Computed values

compound	space group	system	functional	theoretical VBM–CBM gap [eV]	experiment
YAl5N6	C2/m	-	HSE06@PBE	3.2	-
zinc-blende InP(110) slab	-	10.4 Å thick	HSE06@PBE	1.7	bulk InP (zincblende, F-43m): band gap 1.42 eV (0 K)
ordered HfSn0.5Si0.25Ge0.25O4	P-4m2	-	PBE	3.1	-
2H-InAs(10-10) slab	-	7.5 Å thick	HSE06	1.4	InAs (wurtzite, P63mc): band gap 0.44 eV (nanostructure, 300 K, polarized photocurrent spectroscopy)
CsYHgSe3(110) slab	Cmcm	8.1 Å thick	r2SCAN	2.6	bulk CsYHgSe3 (orthorhombic, Cmcm): band gap 2.54 eV (single crystal, (001) face, measured on (001) crystal face)
MnS2	Fd-3m	-	PBEsol	0.0	MnS2 (Pa-3): band gap 2.0 eV (approximate value quoted from Zhou et al.)
CsI	Fm-3m	(001) surface, 7.8 Å film	HSE06+D3(BJ)	4.8	bulk CsI (B2 (CsCl-type), Pm-3m): band gap 6.3 eV
Pb4SnSe5(11-20) slab	R-3m	4.4 Å thick	r2SCAN	1.6	-
ordered Ge1.5SnSi0.5N4	Pm	-	PBE0@PBE	3.3	-
ordered Ge0.5Si0.5O2	P-421m	-	HSE06@PBE	4.7	-
Na3LiS4	P-6m2	-	PBE+D3(BJ)	1.2	-
Cs2TeBrCl5	I4mm	-	PBEsol	2.4	-